DFT results

1. Mg7ZnO8 (P2/m), at p = 4.5 GPa: rigid-ion Morse (force field) mean atomic volume 9.2 Å³ per atom
2. Ti2C (Fd-3m): DFT (r2SCAN) mean atomic volume 13.3 Å³ per atom
3. SiAsI (P3m1): rev-vdW-DF2 mean atomic volume 25.5 Å³ per atom
4. NaI (Fm-3m): DFT-PBE mean atomic volume 35.4 Å³ per atom; vs observed: volume = 33.90 Å³/atom (diffraction)